Computed values

Sr5Nb4O15 in P-3c1 was studied in r²SCAN, where its high-frequency dielectric constant ε_∞ equals 4.49. Within PBE+U, CoGa2O4 in Imma is found to have a high-frequency dielectric constant ε_∞ of 4.68. rutile-type MnF2 was studied in RPBE, where its high-frequency dielectric constant ε_∞ equals 2.68. In the lab, MnF2 (P42/mnm) shows an electronic permittivity of 2.25 (rutile, single crystal, along c, infrared reflectivity). B1 PbTe was studied in revPBE, where its high-frequency dielectric constant ε_∞ equals 24.6. Experimentally, it has an electronic permittivity of 32.8 (low temperature). spinel ZnGa2O4 in Fd-3m (at the r2SCAN+rVV10 geometry) was studied in r²SCAN, where its high-frequency dielectric constant ε_∞ equals 3.83. Experimentally, ZnGa2O4 (Fd-3m) has an electronic permittivity of 3.78 (single crystal, infrared ellipsometry). sphalerite (ZnS) was studied in r2SCANh, where its high-frequency dielectric constant ε_∞ equals 5.19. In experiments on it, the electronic permittivity is 5.13. Within r2SCANh, corundum-type Mg4Ta2O9 is found to have a high-frequency dielectric constant ε_∞ of 3.48. Within r²SCAN, BaSm2ZnO5 in Pnma (on the r2SCAN+D4 structure) is found to have a high-frequency dielectric constant ε_∞ of 4.32. α-NbO2 in I41/a was studied in revPBE, where its high-frequency dielectric constant ε_∞ equals 11.9. When it is measured, the electronic permittivity is 7.4 (low-temperature tetragonal, along c, 298 K, IR reflectance oscillator fit). CaC2-type BaO2 was studied in revPBE, where its high-frequency dielectric constant ε_∞ equals 3.44. Within HSE, thortveitite-type Mn2P2O7 is found to have a high-frequency dielectric constant ε_∞ of 2.89. Ba3Cr2O8 in R-3m (structure optimized with r2SCAN+U) was studied in r2SCAN+U with independent particles and G0W0's gap, where its high-frequency dielectric constant ε_∞ equals 4.29.